Simulation summary

B1 silver chloride, (110) facet, 21.2 Å film / HSE06@PBE / computed energy band gap: 2.4 eV [experiment: bulk AgCl (Fm-3m): band gap 3.0 eV]
hafnium germanate (#119), (100) facet, 3.8 Å film / DFT (PBEsol) / computed energy band gap: 3.2 eV
GdAgS2 (#160), (11-20) facet, 4.4 Å film / DFT (PBE) / computed energy band gap: 1.0 eV
monoclinic hafnium oxide (#14) / TPSS / computed energy band gap: 4.1 eV [experiment: band gap 5.7 eV (monoclinic)]